{"formula": "chalcopyrite ZnSiAs2", "sg": "I-42d", "measured": "band gap 1.7 eV", "xc": "HSE06", "calculated band gap [eV]": 1.77}
{"formula": "KIrPbH6", "sg": "F-43m", "xc": "G0W0 with spin-orbit coupling", "calculated band gap [eV]": 3.16}
{"formula": "Ag2PbBr4", "sg": "I4/mmm", "xc": "r2SCAN", "density [g/cm^3]": 6.05}
{"formula": "Na2AlBS4", "sg": "C2", "xc": "r²SCAN+rVV10", "formation energy [eV per atom]": -1.12}